Calculated properties

α-titanium trichloride, freestanding sheet, layer count 2
functional: rev-vdW-DF2
density of states within about 0.2 eV of the Fermi level: 0.688 states/eV per atom
spin polarisation near the Fermi level: 99.91 %
largest spin moment on one atom: 0.835 μB

Mg$_2$AgZn(110) surface (space group Fm$\bar{3}$m, No. 225), 9.4 Å thin film
functional: PBE
density of states within about 0.2 eV of the Fermi level: 0.371 states/eV per atom

LiAg$_2$Ge, (110)-oriented slab, ~9 Å thick, outermost Ag replaced by In
functional: LDA
density of states within about 0.2 eV of the Fermi level: 0.277 states/eV per atom

TaWO$_4$(010) surface (space group Cmmm, No. 65), 10.6 Å thin film
functional: PBEsol
remark: doubtful
density of states within about 0.2 eV of the Fermi level: 0.411 states/eV per atom

CdI2-type vanadium ditelluride, freestanding sheet, layer count 4
functional: rev-vdW-DF2
density of states within about 0.2 eV of the Fermi level: 0.693 states/eV per atom
spin polarisation near the Fermi level: -1.62 %
largest spin moment on one atom: 0.736 μB

niobium carbide (NbC) (space group F$\bar{4}$3m, No. 216), (110) surface plane, 8.5 Å thin film
functional: PBEsol
density of states within about 0.2 eV of the Fermi level: 0.435 states/eV per atom

LaMn$_2$Si$_2$ (space group I4/mmm, No. 139)
functional: r2SCAN
density of states within about 0.2 eV of the Fermi level: 0.577 states/eV per atom
spin polarisation near the Fermi level: -38.48 %
largest spin moment on one atom: 2.307 μB
lab value: ordered moment 2.74 μB (for Mn, 4.2 K, neutron powder diffraction)

Li$_2$Mg$_4$CoAu (space group R$\bar{3}$m, No. 166)
functional: PBEsol
density of states within about 0.2 eV of the Fermi level: 0.529 states/eV per atom

TiP-type zirconium monoarsenide
functional: r2SCAN
density of states within about 0.2 eV of the Fermi level: 0.301 states/eV per atom

PdInSn$_2$ (space group P$\bar{3}$m1, No. 164)
functional: PBE
density of states within about 0.2 eV of the Fermi level: 0.407 states/eV per atom
mean Fermi velocity: 7.332 10⁵ m/s

europium iron arsenide (EuFe$_2$As$_2$) (space group I4/mmm, No. 139), (101) surface plane, 11.0 Å thin film
functional: PBEsol
density of states within about 0.2 eV of the Fermi level: 1.496 states/eV per atom
spin polarisation near the Fermi level: 40.32 %
largest spin moment on one atom: 6.634 μB

Nb$_4$V$_2$C$_3$(110) surface (space group C2/m, No. 12), 12.0 Å thin film
functional: PBE
density of states within about 0.2 eV of the Fermi level: 0.667 states/eV per atom

titanium (Ti), (10$\bar{1}$0)-oriented slab, ~14 Å thick, outermost Ti replaced by Nb
functional: PBEsol
density of states within about 0.2 eV of the Fermi level: 1.266 states/eV per atom
largest spin moment on one atom: 0.003 μB

β-Bi$_2$Pd, freestanding sheet, layer count 4
functional: PBE+D3(BJ)
density of states within about 0.2 eV of the Fermi level: 0.415 states/eV per atom

Mg3Sn, (0001) film, about 10 Å thick
functional: r2SCAN
density of states within about 0.2 eV of the Fermi level: 0.366 states/eV per atom

rock-salt scandium bismuthide (space group Fm$\bar{3}$m, No. 225)
functional: PBE
density of states within about 0.2 eV of the Fermi level: 0.195 states/eV per atom
mean Fermi velocity: 6.473 10⁵ m/s

Co$_2$Cu(11$\bar{2}$0) surface (space group P$\bar{3}$m1, No. 164), 6.2 Å thin film
functional: PBEsol
density of states within about 0.2 eV of the Fermi level: 0.960 states/eV per atom
spin polarisation near the Fermi level: -65.60 %
largest spin moment on one atom: 1.816 μB

dicobalt boride (Co$_2$B), (101)-oriented slab, ~8 Å thick, outermost B replaced by P
functional: optB88-vdW
density of states within about 0.2 eV of the Fermi level: 1.031 states/eV per atom
spin polarisation near the Fermi level: -40.59 %
largest spin moment on one atom: 1.111 μB

MnP-type NiSi (space group Pnma)
functional: PBEsol
density of states within about 0.2 eV of the Fermi level: 0.258 states/eV per atom

In, (111) film, about 8 Å thick, with Au for the outermost In
functional: r2SCAN
remark: doubtful
density of states within about 0.2 eV of the Fermi level: 0.407 states/eV per atom

niobium diselenide (NbSe$_2$) (space group P6$_3$/mmc, No. 194)
functional: rVV10
density of states within about 0.2 eV of the Fermi level: 0.871 states/eV per atom

rutile vanadium dioxide(001) surface (space group P4$_2$/mnm, No. 136), 7.0 Å thin film
functional: PBEsol
density of states within about 0.2 eV of the Fermi level: 0.473 states/eV per atom
spin polarisation near the Fermi level: 80.97 %
largest spin moment on one atom: 0.679 μB

bcc molybdenum(110) surface, 15.5 Å thin film
functional: LDA
density of states within about 0.2 eV of the Fermi level: 0.760 states/eV per atom

WGeSi, (110)-oriented slab, ~9 Å thick, outermost Ge replaced by V
functional: PBE
density of states within about 0.2 eV of the Fermi level: 0.801 states/eV per atom

Be$_2$Cr(10$\bar{1}$0) surface (space group P6$_3$/mmc, No. 194), 3.6 Å thin film
functional: PBE
remark: doubtful
density of states within about 0.2 eV of the Fermi level: 0.672 states/eV per atom

LiCu2Sn (space group P63/mmc)
functional: LDA
density of states within about 0.2 eV of the Fermi level: 0.220 states/eV per atom

Al2Cu (space group P-3m1), (10-10) surface, 12.3 Å film
functional: PBE
density of states within about 0.2 eV of the Fermi level: 0.348 states/eV per atom

D022 NbNi$_3$(100) surface, 7.2 Å thin film
functional: vdW-DF-C09
density of states within about 0.2 eV of the Fermi level: 0.988 states/eV per atom

SnGe (space group P-6m2)
functional: LDA
density of states within about 0.2 eV of the Fermi level: 0.051 states/eV per atom

face-centered cubic aluminum
functional: PBEsol+D3(BJ)
density of states within about 0.2 eV of the Fermi level: 0.390 states/eV per atom
mean Fermi velocity: 14.94 10⁵ m/s

C1b MnPtSb
functional: PBE
density of states within about 0.2 eV of the Fermi level: 0.265 states/eV per atom
mean Fermi velocity: 7.799 10⁵ m/s
spin polarisation near the Fermi level: 81.22 %
largest spin moment on one atom: 3.805 μB
lab value: ordered moment 4.02 μB (for Mn, the spin part alone, by x-ray magnetic circular dichroism)

Sn$_2$Si$_3$CGe$_4$ (space group Imm2, No. 44)
functional: PBEsol
density of states within about 0.2 eV of the Fermi level: 0.121 states/eV per atom